DFT results

Q: What does HSE06+D3(BJ) give for PF3 [Ama2]?
A: The calculated Eg (direct) is 7.465 eV.

Q: What does GW (G0W0 from r2SCAN) give for trigonal zinc sulfide [P3m1, no. 156] (+3.6% [0001]/[1-100] shear strain)?
A: The calculated Eg (direct) is 3.587 eV.
In the lab, unstrained ZnS (zincblende, F-43m) shows a band gap of 3.7 eV (300 K).

Task: estimate the OFR2 result for Cd2Sn2As2BiSb [C2] (+2.4% uniaxial strain along [100]) (remark: doubtful: the gap is so narrow that the bands may be crossed or inverted).
Answer: calculated Eg (direct) 0.033 eV

Task: estimate the TASK result for AgAlSnS4 [I-4] (on the lattice of AgAlSnSe4).
Answer: calculated Eg (direct) 2.497 eV

Task: estimate the r2SCAN50 result for cubic Ga4P3Bi [P-43m, no. 215].
Answer: calculated Eg (direct) 2.595 eV

Task: estimate the CAM-B3LYP+SOC result for monoclinic Hg2Te2Se3S [Cm, no. 8] ((001) plane strained biaxially by +0.75%).
Answer: calculated Eg (direct) 3.589 eV

Task: estimate the PBEsol result for hexagonal LaAgO2 [P6_3/mmc, no. 194].
Answer: calculated Eg (direct) 1.799 eV

Task: estimate the r2SCAN result for trigonal Al5GaN6 [P3m1, no. 156] (uniaxial [0001] strain of -3%).
Answer: calculated Eg (direct) 4.069 eV

Task: estimate the DSH+SOC result for hexagonal AcNaSbH [P-6m2, no. 187] (uniaxial [0001] strain of -1%).
Answer: calculated Eg (direct) 1.126 eV

Q: What does rVV10 give for trigonal SnSb4Te7 [P-3m1, no. 164] (remark: doubtful: the gap is so narrow that the bands may be crossed or inverted)?
A: The calculated Eg (direct) is 0.037 eV.

Q: What does r2SCAN give for rhombohedral AuCsH2 [R-3m, no. 166] (remark: doubtful: it relaxed to a cell whose proportions differ from the given one's by over 8%)?
A: The calculated Eg (direct) is 3.821 eV.

Task: estimate the HISS result for wurtzite cadmium oxide [P6_3mc, no. 186].
Answer: calculated Eg (direct) 1.883 eV
Experimentally, CdO (rocksalt, Fm-3m) has a smallest direct gap of 2.3 eV (optical band gap).

Task: estimate the HSE06 result for tetragonal yttrium niobate.
Answer: calculated Eg (direct) 5.750 eV
In experiments on YNbO4 (monoclinic fergusonite, C2/c), the band gap is 4.56 eV (powder, 300 K, diffuse reflectance).

Task: estimate the HSE06+D3(BJ) result for orthorhombic LuScTe3 [Cmc2_1, no. 36].
Answer: calculated Eg (direct) 1.032 eV and directionally averaged hole effective mass (harmonic mean) 0.297 mₑ

Q: What does TASK give for monoclinic ordered InP0.625Sb0.375 [Pm, no. 6]?
A: The calculated Eg (direct) is 0.328 eV.

Q: What does mTASK give for monoclinic gallium(III) telluride [P2_1/m, no. 11]?
A: The calculated Eg (direct) is 0.590 eV.

Task: estimate the HSE06 result for trigonal Zn2BeCdS4 [P3m1, no. 156] (+2.25% [1-100]/[0001] shear strain).
Answer: calculated Eg (direct) 2.942 eV

Task: estimate the rVV10 result for tetragonal Al2Ga4P3As3 [P-4m2, no. 115].
Answer: calculated Eg (direct) 1.232 eV

Q: What does r2SCANh give for monoclinic Al4N3P [Cm, no. 8]?
A: The calculated Eg (direct) is 1.000 eV.

Task: estimate the evGW0@r2SCAN result for orthorhombic Al3PAsSb [C222, no. 21] (uniaxial [010] strain of -1%).
Answer: calculated Eg (direct) 1.739 eV

Task: estimate the MS-PBEl result for tetragonal MgBaAsF [P4/nmm, no. 129].
Answer: calculated Eg (direct) 1.822 eV

Q: What does r2SCAN give for tetragonal ordered Mg0.2Cd0.8Te [I-4, no. 82]?
A: The calculated Eg (direct) is 1.540 eV.

Q: What does r2SCAN give for Ga2AlAs3 [P3m1] (at 2 GPa)?
A: The calculated Eg (direct) is 1.424 eV.

Q: What does r2SCAN give for tetragonal ordered In0.5Al0.5P [P-4m2, no. 115] (external pressure of 1.5 GPa)?
A: The calculated Eg (direct) is 1.747 eV.
Experimentally, In0.5Al0.5P (alloy, F-43m) has a smallest direct gap of 2.61 eV (film, 6e+17 carriers per cm³, p-type cladding layer in laser structure, photoreflectance).

Task: estimate the DD-r2SCANH result for hexagonal BiBeNa [P6_3/mmc, no. 194].
Answer: calculated Eg (direct) 1.565 eV

Q: What does PBE0 give for cubic cesium oxide [Fm-3m, no. 225]?
A: The calculated Eg (direct) is 3.658 eV.
Experiment gives Cs2O (R-3m) a smallest direct gap of 2.2 eV (powder, 4.2 K, optical absorption).

Task: estimate the DD-r2SCANH result for orthorhombic ordered AlAs0.75Sb0.25 [Pmm2, no. 25] ((001) plane strained biaxially by +1%).
Answer: calculated Eg (direct) 1.657 eV

Q: What does TASK give for Cd2Zn3S2Se3 [Imm2] (+1.5% biaxial strain in the (001) plane)?
A: The calculated Eg (direct) is 2.492 eV.

Task: estimate the rSCAN result for tetragonal HfBaN2 [P4/nmm, no. 129].
Answer: calculated Eg (direct) 1.435 eV
As measured, HfBaN2 (P4/nmm) has a smallest direct gap of 2.18 eV (298 K, diffuse reflectance).

Q: What does DD-r2SCANH give for monoclinic SnHgLi2SeTe3 [Cm, no. 8] (uniaxial [010] strain of +2.4%)?
A: The calculated Eg (direct) is 1.317 eV.

Q: What does HSE12s give for MgZn4Se5 [I-4]?
A: The calculated Eg (direct) is 2.825 eV.

Task: estimate the DD-r2SCANH result for CuAlSiSe4 [I-4].
Answer: calculated Eg (direct) 3.466 eV